Computed values

## ordered Sn<sub>0.4</sub>Ge<sub>0.2</sub>Si<sub>0.4</sub> in R-3m
PET-MAD-S 1.6 (machine-learned potential) results
frequency of the lowest Γ-point optical mode (negative values denote imaginary frequencies): 32.30 1/cm

## AlCu<sub>2</sub>Ti<sub>3</sub> in P4/mmm
DFT (PBEsol) results
ρλ figure of merit for basal-plane transport: 7.373 10⁻¹⁶ Ω m²
ρλ along the c-axis: 21.19 10⁻¹⁶ Ω m²
Hill-averaged Poisson ratio: 0.319
longitudinal wave speed c<sub>L</sub> in a polycrystal: 6.023 km/s
transverse sound velocity v<sub>t</sub> of the polycrystalline aggregate: 3.106 km/s
Debye temperature (elastic): 425.4 K

## As3S3O2 in I4/mmm
rVV10 results
calculated band gap: 0.00 eV

## Ga<sub>4</sub>HgP<sub>4</sub>Se in R3m, biaxially strained by +1.5% in the (0001) plane
r2SCAN meta-GGA results
cell volume per atom: 22.2 Å³ per atom

## ordered Cd<sub>0.8</sub>Hg<sub>0.2</sub>Se in R3m
Stillinger-Weber (force field) results
elastic constant C<sub>44</sub>: 25.83 GPa
Hill-averaged Poisson ratio: 0.273
longitudinal wave speed c<sub>L</sub> in a polycrystal: 3.816 km/s
transverse sound velocity v<sub>t</sub> of the polycrystalline aggregate: 2.131 km/s
Debye temperature (elastic): 233.2 K

## Hf4Si3GeS4 in I-42m, on the lattice of Nb4Si3GeS4
rVV10 results
frequency of the lowest Γ-point optical mode (negative values denote imaginary frequencies): 103.7 1/cm

## BaCF<sub>2</sub>MgO<sub>3</sub> in P6<sub>3</sub>/m
SevenNet-0 (machine-learned potential) results
remark: without LO-TO splitting
highest phonon wavenumber at q = 0 (without LO–TO splitting): 1400 1/cm

## ordered Cd<sub>0.5</sub>Zn<sub>0.5</sub>Se in Cm
BEEF-vdW results
formation energy per atom: -0.66 eV per atom

## CdZn2Te3 in P3m1
HSE06 hybrid DFT results
calculated E<sub>g</sub>^dir: 1.748 eV

## Ag<sub>2</sub>S<sub>2</sub>Sr in P-3m1
DD-r2SCANH results
calculated band gap: 2.24 eV

## Au<sub>3</sub>CdMg<sub>2</sub>Zn<sub>2</sub> in Immm
r2SCAN meta-GGA results
near-Fermi-level density of states (DOS, window half-width ≈ 0.2 eV): 0.255 states/eV per atom

## AgCuSb in F-43m, -1.5% biaxial strain in the (001) plane
LAK results
calculated band gap: 0.00 eV

## thallium fluoride (TlF) in P4/nmm
DFT-LDA results
frequency of the lowest Γ-point optical mode (negative values denote imaginary frequencies): 40.03 1/cm

## AgInS<sub>2</sub>SeZn in P1
DFT (PBEsol) results
remark: doubtful: the gap is so narrow that the bands may be inverted
reciprocal of the direction-averaged inverse hole effective mass: 0.983 mₑ

## AuKS<sub>3</sub> in C2/c
HSEsol results
calculated E<sub>g</sub>^dir: 2.919 eV

## Fe2Zn2OTe3 in C222
DFT (PBEsol) results
magnetic moment per atom: 0.00 Bohr magnetons per atom

## AlCTi<sub>2</sub> in R3m
DFT (PBEsol) results
phonon-limited basal-plane resistivity at room temperature: 9.604 μΩ-cm
phonon contribution to the c-axis resistivity at room temperature: 71.03 μΩ-cm
electron-phonon interaction constant lambda: 0.160
electronic MFP λ<sub>e</sub> (T = 300 K): 14.15 nm
lab value: AlCTi2 (P63/mmc): resistivity = 23 μΩ cm (300 K), resistivity = 22.6 μΩ cm (298 K, electrical conductivity)

## FrTlI$_{2}$ in R$\bar{3}$m
DFT (PBEsol) results
cell volume per atom: 48.9 Å³ per atom

## 2H-copper aluminum oxide in P6<sub>3</sub>/mmc, +1.6% biaxial (10-10) strain at constant perpendicular cell length
HSEsol results
remark: without LO-TO splitting
highest phonon wavenumber at q = 0 (without LO–TO splitting): 857 1/cm
lab value: unstrained CuAlO2 (delafossite, R-3m): highest zone-centre phonon = 767 cm⁻¹ (powder, Raman spectroscopy)

## BaFLaS<sub>2</sub> in P4/nmm
HSE06 hybrid DFT results
cell length a: 4.216 Å
lattice constant c: 14.69 Å
mass per unit volume: 4.571 g/cm3
average distance from each atom to its closest neighbor: 2.691 Å
shortest La–neighbor distance in the first coordination shell: 2.591 Å
longest La bond length in the first coordination shell: 2.591 Å

## BaGaAlS4 in P4/nbm
HLE16 results
reciprocal of the direction-averaged inverse hole effective mass: 1.137 mₑ

## magnesium boron nitride (Mg<sub>3</sub>BN<sub>3</sub>) in P6<sub>3</sub>/mmc, biaxially strained by +1.6% in the (10-10) plane
vdW-DF2 results
calculated band gap: 1.58 eV

## magnesium germanium phosphide (MgGeP<sub>2</sub>) in P-4m2
vdW-DF-cx results
cell volume per atom: 22.0 Å³ per atom

## GaNa<sub>2</sub>S<sub>4</sub>Sc in I-4
G0W0+BSE results
E<sub>b</sub> (lowest direct exciton): 0.766 eV
E<sub>X</sub> (lowest bright state): 3.972 eV
RI at 589 nm (incl. excitons): 2.127

## As<sub>3</sub>PSe<sub>6</sub> in Pm
BEEF-vdW results
cell volume per atom: 26.6 Å³ per atom

## ordered K<sub>0.5</sub>Li<sub>0.5</sub>BeP in P-3m1
r2SCAN meta-GGA results
formation energy per atom: -0.61 eV per atom

## BiLaNa<sub>2</sub>Se<sub>4</sub> in P2/m
HSE06 hybrid DFT results
mean distance between the lanthanum site and the 6 closest atoms: 3.003 Å

## magnesium zirconate (MgZrO<sub>3</sub>) in R-3c
DFT (PBEsol) results
remark: without LO-TO splitting
highest phonon wavenumber at q = 0 (without LO–TO splitting): 744 1/cm

## ordered Cd<sub>0.5</sub>Zn<sub>0.5</sub>S<sub>0.25</sub>Se<sub>0.75</sub> in Amm2
DFT (PBEsol) results
remark: without LO-TO splitting
highest phonon wavenumber at q = 0 (without LO–TO splitting): 268 1/cm

## Al<sub>3</sub>Co<sub>2</sub>Ti in P4/mmm
DFT (PBEsol) results
elastic constant C<sub>33</sub>: 210.2 GPa
elastic constant C<sub>44</sub>: 139.8 GPa
free-carrier plasma energy averaged over all directions: 3.626 eV
ab-plane unscreened plasma frequency: 3.667 eV
Drude plasma frequency for light polarized along c: 3.542 eV
direction-averaged ρλ: 14.46 10⁻¹⁶ Ω m²

## AlFe<sub>3</sub>V<sub>2</sub> in P4/mmm
PBEsol+SOC results
near-Fermi-level density of states (DOS, window half-width ≈ 0.2 eV): 0.845 states/eV per atom
highest spin moment of any atom: 0.966 Bohr magnetons
max. abs. orbital moment on a single atom: 0.013 Bohr magnetons

## F<sub>7</sub>KY<sub>2</sub> in Cmmm
mBEEF results
cell volume per atom: 17.1 Å³ per atom